DFT results

| formula | symmetry | system | theory | remark | result | measured |
|---|---|---|---|---|---|---|
| W-Pt-Cu compound WPt₂Cu | P4/mmm | -1.5% biaxial strain in the (100) plane | HSE06 | - | lowest optical-branch frequency at the BZ center (negative for an imaginary mode) 107.9 cm⁻¹ | - |
| hafnium zirconium carbide HfZr₂C₃ | P3m1 | -0.8% biaxial strain in the (0001) plane | PBEsol | - | lowest optical-branch frequency at the BZ center (negative for an imaginary mode) 64.73 cm⁻¹ | - |
| MoSTe | P6̄m2 | - | r2SCAN+D3(BJ) | - | calculated energy band gap 0.0 eV | - |
| scandium tantalum oxide ScTaO₄ | C2/m | - | BEEF-vdW | - | electron effective mass m* 0.98 m₀ | - |
| platinum thallium fluoride PtTlF₆ | C2/m | - | rVV10 | doubtful: it relaxed to a cell whose proportions differ from the given one's by over 8% | lowest optical-branch frequency at the BZ center (negative for an imaginary mode) -61.69 cm⁻¹ | - |
| lithium yttrium telluride LiYTe₂ | I4₁/amd | - | WC | - | formation energy per atom -1.3 eV/atom | - |
| Zr-Rh-Pd-Al compound Zr₃RhPd₂Al₃ | P6̄2m | - | r2SCAN-L | - | mean density of states in a window of roughly ±0.2 eV centred on E_F 0.624 states/eV per atom | - |
| ZrAg5Ga | P4/mmm | - | r²SCAN | - | mean density of states in a window of roughly ±0.2 eV centred on E_F 0.729 states/eV per atom | - |
| CaMgS2 | P4/mmm | +2.4% biaxial strain in the (001) plane | HSE06 | - | calculated energy band gap 3.1 eV | - |
| L12 TiCo₃ | Pm3̄m | -3.6% biaxial strain in the (111) plane | MEAM (force field) | - | mean atomic volume 11 Å^3/atom | unstrained TiCo3 (Pm-3m): volume = 11.38 Å³/atom (diffraction) |
| BaCuAgVS₄ | C2 | - | PBEsol | doubtful: the cell and its end members may not have kept one structure | ΔE_mix vs. I222 BaAg₂VS₄ and I222 BaCu₂VS₄ -3.149 meV/atom | - |
| Al₄P₂AsSb | P4̄m2 | - | PBEsol | - | elastic stiffness coefficient c33 106.9 GPa; elastic stiffness coefficient c44 48.94 GPa; Voigt-Reuss-Hill Poisson ratio ν_VRH 0.275; empirical Vickers hardness estimate 5.842 GPa; longitudinal wave velocity of the polycrystalline aggregate 6.141 km/s; transverse acoustic velocity v_T in polycrystalline form 3.420 km/s | - |